[DFT-PBE] AuGaPAs (R3m, rhombohedral), (11-20)-oriented surface, 3.9 Å film: work function Φ = 5.14 eV
[DFT-PBE] Co (Fm-3m): total density of states (TDOS) at EF = 1.235 states/eV per atom, mean Fermi speed = 3.732 10⁵ m/s, spin polarization ratio near the Fermi energy = -73.57 %, maximum atom-resolved spin moment = 1.744 μ_B; vs expt.: Co (cubic close-packed (fcc), nanocrystalline, Fm-3m): ordered moment = 1.8 μB (film, 21.6 nm, for Co, 300 K, SQUID magnetometry)
[HSEsol] intermetallic NaBaBi (P31m, trigonal), V_Bi (q = 0) (next to 6 Ba and 3 Na), 27-atom cell: maximum atom-resolved spin moment = 0.032 μ_B
[DFT (r2SCAN)] Ta (Im-3m, cubic), (110)-oriented surface, 13.9 Å film: avg. NN distance rNN = 2.806 Å, geometric slab thickness excluding atomic radii = 11.48 Å, minimum distance between any two atoms = 2.779 Å
[PET-OMat-S (machine-learned potential)] molybdenum nickel silicide (MoNiSi) (F-43m, cubic), (110)-oriented surface, 5.9 Å film: surface energy = 1.66 J m-2
[DFT (LDA)] tantalum tungsten nitride (TaWN2) (Imm2, orthorhombic), V_N (q = 0), 32-atom cell, from the pure elements (remark: doubtful: it includes the strain energy of another functional's geometry): formation energy = 3.29 eV
[DFT-PBE] lanthanum yttrium lutetium oxide (La2YLuO6) (P3m1, trigonal): bulk modulus B = 121 GPa
[DFT-PBE] stishovite (SiO2), (001)-oriented surface, 5.4 Å film: ionization potential (IP) = 7.94 eV; vs expt.: SiO2 (amorphous): ionisation energy = 9.4 eV